First-principles data

| Formula | Space group | System | Method | Remark | Result | experiment |
|---|---|---|---|---|---|---|
| MoRu(11-20) | P-6m2 | 9.7-Å-thick slab | SevenNet-l3i5 (machine-learned potential) | - | surface formation energy 2.6 J m⁻² | - |
| HScTe₃Zn₂(11-20) | P-6m2 | 9.7-Å-thick slab | AM05 | - | E_vac − E_VBM 4.7 eV | - |
| Al5P2As3 | Imm2 | - | PET-OMat-S (machine-learned potential) | - | Voigt–Reuss–Hill shear modulus 42.01 GPa; polycrystalline Young's modulus (Hill) 105.6 GPa | - |
| AlInO₃ | R3c | - | MACE-MPA-0 (machine-learned potential) | - | bulk modulus B 167 GPa | - |
| L12 TiZn₃(111) | Pm-3m | 6.7-Å-thick slab | LDA (VWN) | doubtful: it includes the strain energy of another functional's geometry | surface formation energy 1.8 J m⁻² | - |
| CoNiSi4 | P4/mmm | neutral H interstitial, 24-atom cell | RPBE | - | density of electronic states g(E) within roughly 0.4 eV on either side of the Fermi level 0.161 states/eV per atom | - |
| K2TlLi3I3Br3 | Cm | - | PBEsol | - | E_f -1.4 eV atom⁻¹ | - |
| C₃NbV₂ | P-3m1 | - | TPSS | - | density of electronic states g(E) within roughly 0.4 eV on either side of the Fermi level 0.520 states/eV per atom | - |
| GeIrPd | P4/nmm | - | PBEsol | - | density of electronic states g(E) within roughly 0.2 eV on either side of the Fermi level 0.690 states/eV per atom | - |
| ordered In₀.₆Al₀.₄As₀.₈Sb₀.₁P₀.₁ | P1 | - | LDA | doubtful: the gap is so narrow that the bands may be inverted | electron effective mass 0.03 m₀ | - |
| magnesium orthostannate(100) | Pbam | 7.8-Å-thick slab | PBE | doubtful: it includes the strain energy of another functional's geometry | surface formation energy 1.5 J m⁻² | - |
| AuGaLi₄Mg₂(11-20) | R3m | 4.6-Å-thick slab | RPBE+D3 | - | work function φ 3.2 eV | - |
| AsLiSe₂ | C2/m | - | PBEsol | - | lattice parameter along the a axis 7.657 Å; cell length b 7.671 Å; c 5.581 Å; density 4.866 g/cm³; avg. NN distance r_NN 2.492 Å; average distance between As and its 3 nearest neighbours 2.502 Å | - |
| PtNiCuAl3 | P4mm | (110) surface, 8.4 Å film | r2SCAN | - | surface formation energy 1.2 J m⁻² | - |
| Al₃CuTi₂ | Cm | - | PBE | - | computed bandgap energy 0.0 eV | - |
| As₂Br₆InY₃ | Fmmm | - | PBEsol | - | density of electronic states g(E) within roughly 0.4 eV on either side of the Fermi level 0.377 states/eV per atom | - |
| AlMg₄NbO₈ | I-4 | neutral magnesium monovacancy (V_Mg), vs. pure elements, 28 atoms/cell | PBEsol | doubtful: it includes the strain energy of another functional's geometry | energy of formation 8.2 eV | - |
| Cl₅IPb₃ | - | atomically thin sheet | PBEsol | doubtful | EA 4.1 eV | - |
| InN₃Sc₂(010) | Immm | 9.1-Å-thick slab | optB88-vdW | doubtful: it includes the strain energy of another functional's geometry | surface formation energy 1.2 J m⁻² | - |
| CoFe₄Ni₂Pd | Amm2 | - | vdW-DF | - | density of electronic states g(E) within roughly 0.4 eV on either side of the Fermi level 0.970 states/eV per atom; spin polarization near the Fermi level -54.64 %; maximum local spin moment 2.669 μ_B | - |
| B₂Mo₅Si | Fmmm | - | r2SCAN | - | density of electronic states g(E) within roughly 0.4 eV on either side of the Fermi level 0.585 states/eV per atom | - |
| sodium iodide | I4/mmm | mercury on the sodium site (Hg_Na), doped at 1 in 16, biaxially strained by -1.2% in the (001) plane | PBEsol | - | substitutional energy 2.9 eV | - |
| thallium indium diselenide(101) | I4/mcm | 7.6-Å-thick slab | PBEsol | - | E_vac − E_VBM 4.8 eV | - |
| ordered AlP₀.₅As₀.₂₅Sb₀.₂₅(11-20) | R3m | 6.0-Å-thick slab | PBEsol | - | work function φ 5.2 eV | - |
| B2 AlRu(110) | Pm-3m | 6.3-Å-thick slab | LDA | - | surface formation energy 2.6 J m⁻² | - |
| tungsten disulfide | P6₃/mmc | atomically thin sheet, 3L | LDA | - | E_vac − E_VBM 5.3 eV | WS2 (R3m): ionisation energy = 5.74 eV (film, 1 layer) |
| AsGa₃Sb₂(100) | Imm2 | 8.6-Å-thick slab | PET-MAD-S 1.6 (machine-learned potential) | - | surface formation energy 0.6 J m⁻² | - |
| B₃GaP₄ | P-43m | - | LDA | - | bulk modulus B 143 GPa | - |
| SnGe4Si | P3m1 | - | r2SCAN+D3(BJ)-ATM | - | E_f 0.1 eV atom⁻¹ | - |
| Pt2SeTe3 | Cm | - | PBEsol | - | density of electronic states g(E) within roughly 0.2 eV on either side of the Fermi level 0.388 states/eV per atom | - |
| CaCd2C3N6 | C2/m | - | PBEsol | - | hole eff. mass (directional harmonic avg.) 1.349 m₀; Voigt–Reuss–Hill shear modulus 22.00 GPa; polycrystalline Young's modulus (Hill) 60.97 GPa; largest normal-mode wavenumber at the simulation cell's Brillouin-zone center 2060 cm-1; alloy formation enthalpy from the R-3m parent compounds CaCN₂ and CdCN₂ -0.690 meV atom⁻¹; Poisson's ratio from the Hill-averaged bulk and shear moduli 0.386 | - |
| w-BN | P63mc | (11-20) surface, 7.6 Å film | PBE | doubtful: it includes the strain energy of another functional's geometry | surface formation energy 2.2 J m⁻² | - |